First-principles data

With PET-OMat-S (machine-learned potential), we obtain for Zn2GeSiN4 [Pc, monoclinic] (-1.5% [001] uniaxial strain) a strain energy of 1.924 meV per atom and a uniaxial stress (+ tensile, − compressive) of -3.669 GPa. In the lab, unstrained La2O3 (P-3m1) shows a band gap of 5.5 eV. With HSE06@PBE, we obtain for hexagonal lanthanum oxide [P-3m1, trigonal] (-1% [0001] uniaxial strain) a calculated VBM–CBM gap of 5.74 eV. Experimentally, Si (Fd-3m) has a Debye temperature of 645 K (compiled low-temperature limit). Calculations on 4H-silicon [P63/mmc, hexagonal] with DFT (PBE) yield an elastic Debye temperature θ_D of 640.2 K. With DFT-LDA, we obtain for AlB5N5P [P3m1] (remark: doubtful: it includes the strain energy of another functional's geometry) a formation enthalpy of -0.52 eV atom⁻¹. Calculations on Cs2Na2Sb2O5 [Cm, monoclinic] with DFT (PBE) yield an electron band mass of 0.89 m₀. As measured, Al0.25Ga0.75N (alloy, amorphous) has an optical gap of 4.1 eV (film, from transmission cutoff near 300 nm, UV-visible transmission). Calculations on Ga3AlN4 [P3m1, trigonal] with HSE06@PBE yield a calculated VBM–CBM gap of 3.39 eV. With DFT (PBE), we obtain for ZrTaGe2 [Pmm2, orthorhombic] (10 GPa) an average volume per atom of 17.2 Å^3/atom. Calculations on CrWN2 [Pmm2] (+4.5% shear strain between [010] and [001]) with DFT (PBE) (remark: doubtful) yield a density of states within about 0.2 eV of the Fermi energy of 0.651 states/eV per atom, a mean magnitude of the group velocity on the Fermi surface of 3.210 10⁵ m/s, a strain energy of 13.40 meV per atom and a shear stress of 10.23 GPa. With DFT (PBE), we obtain for AuAsSn2O6 [Pmm2, orthorhombic] a formation enthalpy of -0.91 eV atom⁻¹. Calculations on BAl3As4 [Amm2, orthorhombic] (ordered Pm structure) with DFT (PBEsol) yield a ΔE relative to the Amm2 configuration of 0.001 meV per atom. Calculations on BaCaF2Br2 [R3m, rhombohedral] with DFT (PBE) yield a direction-averaged hole mass m_h (harmonic mean) of 1.847 m₀. Experimentally, Cs2PdC2 (P-3m1) has a highest zone-centre phonon of 1841 cm⁻¹ (powder, Raman). Calculations on Cs2PdC2 [P-3m1, trigonal] with PBE+rVV10L (remark: without LO-TO splitting) yield a highest-frequency Γ mode without LO–TO splitting of 1815 cm^-1.